Task: estimate the HSE result for Sr<sub>K</sub> in KInH (space group R-3m, no. 166) (1-in-8 replacement) (remark: doubtful: it includes the strain energy of another functional's geometry).
Answer: substitutional energy 0.19 eV

Task: estimate the r2SCAN+rVV10 result for Al<sub>Te</sub> in InSiTe<sub>3</sub> (space group P-31m, no. 162) (1-in-18 replacement).
Answer: cell parameter along the c axis 7.134 Å, average distance from the dopant atom to the nearest neighboring atom 2.455 Å and volume change per atom 0.961 %

Q: What does MACE-MPA-0 (machine-learned potential) give for Cu<sub>Fe</sub> in Sc<sub>3</sub>Fe<sub>2</sub>Co<sub>7</sub> (space group R-3m, no. 166) (1-in-6 replacement)?
A: The substitutional energy is 0.22 eV.

Task: estimate the HLE16 result for a neutral N vacancy (site 8 of 8) in InGa3N4 (space group P3m1) (48-atom cell).
Answer: computed largest energy gap near the Fermi level 1.326 eV and computed occupied-unoccupied gap 0.000 eV
As measured, In0.25Ga0.75N (alloy, wurtzite, P63mc) has a band gap of 2.71 eV (film, spectroscopic ellipsometry).

Q: What does r2SCAN+SOC give for the (100) surface of ZrTiSn (space group P4/nmm) (9.9 Å film)?
A: The electronic DOS in a window of about ±0.2 eV centered on the Fermi energy is 1.241 states/eV per atom.

Task: estimate the r²SCAN result for the (1 1 0) surface plane of Ca<sub>2</sub>Mg<sub>3</sub>Y (space group P4/mmm, no. 123) (film thickness 10.8 Å).
Answer: average nearest-neighbor distance 3.283 Å, height difference between the highest and lowest nuclei in the film 8.515 Å and shortest interatomic distance 3.155 Å

Q: What does SevenNet-0 (machine-learned potential) give for CoPt<sub>5</sub> (space group P4/mmm, no. 123) (remark: without LO-TO splitting)?
A: The highest phonon wavenumber at q = 0 (without LO–TO splitting) is 203 cm-1.

Q: What does PBEsol0 give for Mg<sub>2</sub>AsN<sub>3</sub> (space group Cmc2<sub>1</sub>, no. 36)?
A: The computed largest energy gap near the Fermi level is 4.948 eV and the computed occupied-unoccupied gap is 4.948 eV.